First-principles data

* AgGaS2 [P3m1]: r2SCAN+D3(BJ) V/N 22.5 Å3/atom; vs observed: AgGaS2 (I-42d): volume 21.30 Å³/atom (diffraction)
* sphalerite (SZn), (001)-plane biaxial strain: -0.5%: DFT-PBE calculated minimum direct energy gap 2.146 eV; vs observed: unstrained SZn (zincblende, F-43m): band gap 3.66 eV (300 K)
* Pb2ZrSnO6 [I4mm]: MACE-MPA-0 (machine-learned potential) frequency of the lowest Γ-point optical mode (negative values denote imaginary frequencies) -82.11 1/cm
* FNa [Pm$\bar{3}$m]: PW91 electron band mass 0.54 m_0
* AlGa$_{2}$N$_{4}$Y [Pm]: DFT-PBE V/N 13.0 Å3/atom
* GePb2C2Sn [Imm2]: DFT-PBEsol DOS within ~0.2 eV of E$_{F}$ 0.115 states/eV per atom
* ReS2Se2V [P-6m2, #187]: PET-OMat-S (machine-learned potential) (remark: doubtful: it includes the strain energy of another functional's geometry) E$_{f}$ -0.48 eV atom⁻¹
* wurtzite BeSe [P6$_{3}$mc], (0001)-plane biaxial strain: -1.5%: DFT-PBE E$_{strained}$ − E$_{unstrained}$ 6.776 meV atom⁻¹, mean in-plane stress σ$_{∥}$ (positive = tensile) -4.054 GPa
* Ge$_{2}$LaNi$_{2}$ [I4/mmm]: AM05 DOS within ~0.2 eV of E$_{F}$ 0.800 states/eV per atom
* HfNb$_{2}$O$_{8}$Ti [Cmm2], (010)-plane biaxial strain: +1.5%: DFT-PBEsol highest spin moment of any atom 0.589 Bohr magnetons, E$_{strained}$ − E$_{unstrained}$ 8.055 meV atom⁻¹, mean in-plane stress σ$_{∥}$ (positive = tensile) 7.704 GPa
* PtNi3SiGe3 [Pm], -2.4% biaxial strain in the (001) plane: PET-OMat-S (machine-learned potential) V/N 13.9 Å3/atom
* ordered Mg$_{0.5}$Zn$_{0.5}$O [P3m1], (0001) in-plane biaxial strain of +1.5%, no out-of-plane cell relaxation: HSE06@PBE calculated minimum direct energy gap 3.489 eV; vs observed: Mg0.5Zn0.5O (alloy, P63mc): band gap 4.5 eV (film)
* Cd$_{4}$PbSe$_{5}$ [Imm2], (010)-plane biaxial strain: -0.75%: WC hole eff. mass (directional harmonic avg.) 1.915 m_0
* HfZr4Se10 [R-3m]: DFT-PBE D$_{calc}$ 6.226 g/cm³, mean nearest-neighbour distance 2.804 Å, unit-cell edge length a 4.426 Å, unit-cell edge length c 62.88 Å, ⟨d$_{NN}$⟩ (Se site, 4-fold coordination) 2.862 Å
* In$_{2}$O$_{3}$ [P$\bar{3}$m1]: LDA+U V/N 12.0 Å3/atom; vs observed: In2O3 (R-3c): volume 12.61 Å³/atom (diffraction)
* ilmenite NaO$_{3}$Sb, (0001)-plane biaxial strain: -1.2%: DFT-PBE calculated minimum direct energy gap 2.942 eV; vs observed: unstrained NaO3Sb (ilmenite, R-3): band gap 3.6 eV
* InGa3N4 [Cm], +1% biaxial strain in the (100) plane, other dimensions held: DFT (LDA) electron band mass 0.09 m_0
* Pt$_{2}$Si$_{2}$Th [P4/nmm], (001)-plane biaxial strain: -2%: DFT-PBEsol (remark: doubtful) E$_{strained}$ − E$_{unstrained}$ 10.52 meV atom⁻¹
* FeHf$_{2}$LiO$_{6}$ [Amm2]: DFT-PBEsol (remark: not the ground state; doubtful) hole eff. mass (directional harmonic avg.) 1.894 m_0
* MnFePd6 [P4/mmm]: RPBE DOS within ~0.2 eV of E$_{F}$ 0.747 states/eV per atom, near-E$_{F}$ spin polarization -22.50 %, highest spin moment of any atom 4.003 Bohr magnetons
* V4SSeTe6 [P3m1]: DFT-PBEsol calculated bandgap energy 0.00 eV
* CN$_{3}$Zr$_{4}$ [Cmmm]: DFT (LDA) E$_{f}$ -1.91 eV atom⁻¹
* SnGe [Imm2], -0.5% biaxial strain in the (001) plane: GFN1-xTB (tight binding) V/N 28.1 Å3/atom
* Ag$_{6}$CdLi [P4/mmm]: PET-OMat-S (machine-learned potential) VRH shear modulus G 20.26 GPa, Young's modulus (Voigt–Reuss–Hill average) 55.48 GPa, elastic constant C$_{11}$ 85.52 GPa, elastic constant C$_{12}$ 62.78 GPa, elastic constant C$_{13}$ 64.25 GPa, elastic constant C$_{33}$ 82.91 GPa
* CoMnO$_{6}$Sr$_{2}$ [P4/mmm]: DFT-PBEsol magnetization M 0.52 Bohr magnetons per atom
* ITl [P6$_{3}$/mmc]: LDA (VWN) (remark: doubtful: it includes the strain energy of another functional's geometry) energy difference ΔE with respect to the Cmcm phase 104.1 meV atom⁻¹
* HfSe [P$\bar{6}$m2], using the HfS cell parameters: DFT-r2SCAN (remark: without LO-TO splitting) highest optical phonon frequency at Γ 275 1/cm
* Mn$_{2}$Ti Laves phase, (0001)-plane biaxial strain: -2.25%: DFT-PBEsol V/N 12.0 Å3/atom; vs observed: unstrained Mn2Ti (P63/mmc): volume 13.27 Å³/atom (diffraction)
* Cu2CoMnO4 [I-4m2], +0.5% biaxial strain in the (001) plane: DFT-PBEsol unit-cell edge length a 4.078 Å, unit-cell edge length c 9.032 Å, D$_{calc}$ 6.741 g/cm³, mean nearest-neighbour distance 1.977 Å, d$_{min}$(Co–first shell) 1.932 Å, largest Co–ligand distance in the first coordination shell 2.060 Å
* RuSi$_{2}$ [Fm$\bar{3}$m], using the CoSi$_{2}$ cell parameters: AM05 DOS within ~0.2 eV of E$_{F}$ 0.574 states/eV per atom, Fermi-surface average of v$_{F}$ 6.676 10⁵ m/s
* HfNbNO3 [P21]: SCAN (remark: doubtful) electron band mass 2.10 m_0
* Mg2CdZnSe4 [P4/mmm]: r2SCAN+rVV10 V/N 20.6 Å3/atom